Computed values

Compound, Symmetry, Case, measured, Theory, Calculated minimum direct band gap [eV]
(010)-oriented AlBN2 surface, Cm, 8.1 Å slab, -, DFT-LDA, 2.167
(110)-oriented ordered Ga0.5Al0.5N surface, P4/mmm, 4.1 Å slab, -, DFT (PBEsol), 2.038
(11-20)-oriented InAlPSb surface, R3m, 6.4 Å slab, -, HSE06@PBE, 1.098
baddeleyite-type NbNO, -, -, "NbNO (P21/c): optical gap 2.1 eV (at an unstated temperature, on a film)", PBE0@PBE, 3.826